At the PET-OMat-S (machine-learned potential) level, Ag4Cu (space group No. 15) shows a formation energy from the elements of 0.06 eV/atom. At the DFT (r2SCAN) level, a (001) thin film of WAl (~11 Å thick, outermost Al replaced by Ni) shows a workfunction of 4.15 eV. At the hybrid DFT (HSE06) level, wurtzite aluminum nitride (space group No. 186) shows a calculated largest gap near E_F of 5.598 eV and a calculated ε(lowest unoccupied) − ε(highest occupied) of 5.598 eV. Experimentally, it has a band gap of 6.2 eV (wurtzite, 298 K). According to DFT (LDA), the P_S defect (8-fold site) in NpS2 (space group No. 129) (on 1 of 16 sublattice sites) has a DOS within ~0.4 eV of E_F of 1.913 states/eV per atom, a DOS spin polarization near E_F of 89.01 %, a net spin magnetic moment per cell of 28.55 Bohr magnetons and a maximum site-projected spin moment of 3.255 Bohr magnetons. According to hybrid DFT (HSE06), ScSn2Ge (space group Cmcm) has a calculated bandgap of 0.00 eV. According to DFT (r2SCAN), Mg4YPt5 (space group No. 123) has a DOS within ~0.2 eV of E_F of 0.235 states/eV per atom. According to BEEF-vdW, La2Ag2O5 (space group C2/m) has a DOS within ~0.4 eV of E_F of 0.225 states/eV per atom. At the SCAN+rVV10 level, Rb2NaMnO4 (space group No. 11) shows a maximum site-projected spin moment of 1.627 Bohr magnetons. According to HISS, Sr3VN3 (space group No. 63) has a calculated largest gap near E_F of 2.360 eV and a calculated ε(lowest unoccupied) − ε(highest occupied) of 2.360 eV. At the hybrid DFT (HSE06) level, the (010) facet of YHf5N6 (space group No. 12) (9.6 Å thick) shows a calculated bandgap of 0.00 eV. At the DFT (PBEsol) level, InAl4As3Sb2 (space group No. 5) (remark: without LO-TO splitting) shows a highest-frequency Γ mode without LO–TO splitting of 340 cm-1. According to BEEF-vdW, the (010) surface of Zr2ZnAl (space group Amm2) (10.1 Å film) (remark: doubtful: it includes the strain energy of another functional's geometry) has a surface formation energy of 1.78 J/m2. At the Stillinger-Weber (force field) level, Cd6Te4SSe (space group Cm) shows a volume of 31.2 Å³ per atom. At the B3PW91 level, Ge4SeTe3 (space group No. 6) (remark: doubtful) shows a calculated bandgap of 1.06 eV. At the N12 level, Re substituting for Ta (site 2 of 2) in SrTa2V2O11 (space group Cm) (1 in 4) (remark: doubtful: the moment doesn't fit the electron count, so bands are partly filled on this k-mesh) shows a net spin magnetic moment per cell of 1.5 Bohr magnetons and a maximum site-projected spin moment of 0.851 Bohr magnetons. At the DFT (r2SCAN) level, a neutral As vacancy (next to 2 Ga and 2 In) in InGa7As2Sb6 (space group P1) (32-atom cell, from the pure elements) shows a defect formation enthalpy ΔH_f of 2.72 eV. At the DFT (r2SCAN) level, a (110) film of Al2PAs (about 8 Å thick) shows an ionization potential of 5.83 eV. At the DFT (r2SCAN) level, Sc3Fe7Ga2 (space group No. 12) shows a cell parameter a of 8.728 Å, a unit-cell edge length b of 5.039 Å and a lattice parameter c of 8.505 Å. At the DD-r²SCANH level, Ca3Zr3Te3S2O16 (space group No. 1) (long dopant–dopant distance) shows a calculated largest gap near E_F of 4.401 eV and a calculated ε(lowest unoccupied) − ε(highest occupied) of 4.401 eV. At the DFT (r2SCAN) level, the (110) facet of TiTaNbIr (space group No. 216) (11.2 Å thick) shows an average distance from each atom to its closest neighbor of 2.687 Å, a slab thickness d between the centres of the outermost atoms of 9.332 Å and a shortest interatomic distance d_min of 2.617 Å. According to SevenNet-0 (machine-learned potential), RuIr2Cu2Al4 (space group I-4m2) has a formation energy from the elements of -0.04 eV/atom. According to HISS+SOC, the (110) facet of TiIrZnGa (space group No. 216) (10.8 Å thick) has a workfunction of 4.55 eV. At the hybrid DFT (HSE06) level, the (110) facet of HfPd4Zn5 (space group No. 123) (6.5 Å thick) shows a workfunction of 4.39 eV. According to DFT (PBEsol), ScZrFeSiGe (space group No. 8) has a formation energy from the elements of -0.83 eV/atom. At the DFT (LDA) level, Cu3Au-type Pt3Sn shows a DOS within ~0.4 eV of E_F of 0.349 states/eV per atom. At the AM05 level, fcc cobalt shows a DOS within ~0.4 eV of E_F of 1.149 states/eV per atom, a DOS spin polarization near E_F of -62.57 % and a maximum site-projected spin moment of 1.610 Bohr magnetons. Measurements on Co (cubic close-packed (fcc), nanocrystalline, Fm-3m) find an ordered moment of 1.8 μB (film, 21.6 nm, for Co, 300 K, SQUID magnetometry). At the MGGAC level, the Ba_Y defect (site 2 of 2) in CaY2ZrO6 (space group No. 146) (on 1 of 8 sublattice sites) shows a net spin magnetic moment per cell of 0.997 Bohr magnetons and a maximum site-projected spin moment of 0.120 Bohr magnetons. According to AM05, a (100) thin film of SrZnAsF (~8 Å thick, outermost As replaced by P) has a calculated bandgap of 1.46 eV. According to BLYP, the Cr_Ca defect in powellite (calcium molybdate) (on 1 of 4 sublattice sites) (remark: doubtful: it includes the strain energy of another functional's geometry) has a substitution energy of 5.27 eV. According to hybrid DFT (HSE06), the (010) facet of MoRuNi (space group No. 11) (10.6 Å thick) has a workfunction of 4.80 eV. According to PET-OMAD-S (machine-learned potential), the (110) facet of Cd3HgS4 (space group No. 31) (10.8 Å thick) has a surface formation energy of 0.33 J/m2. At the MS-B86bl level, the Y_V defect in B2 VRu (on 1 of 16 sublattice sites) shows a substitution energy of 1.02 eV.